- Al2O4Zn spinel (No. 227): HSE06 ΔEf -2.75 eV per atom; vs measured: formation enthalpy = -2067 kJ/mol, or -3.06 eV/atom (cubic)
- monoclinic GeP (No. 12), lattice parameters and atomic positions from r2SCAN+rVV10: r2SCAN0 calculated smallest valence-to-conduction band separation at the same k-point 2.07 eV; vs measured: band gap = 0.9 eV
- crocoite (CrO4Pb): r2SCAN+D3 (remark: D3 may have made this false) calculated band gap Eg 2.00 eV; vs measured: band gap = 2.3 eV
- B6Gd (No. 221): r2SCAN+D3 spin magnetic moment of Gd 6.97 μ_B; vs measured: ordered moment = 6.9 μB (for Gd, neutron diffraction)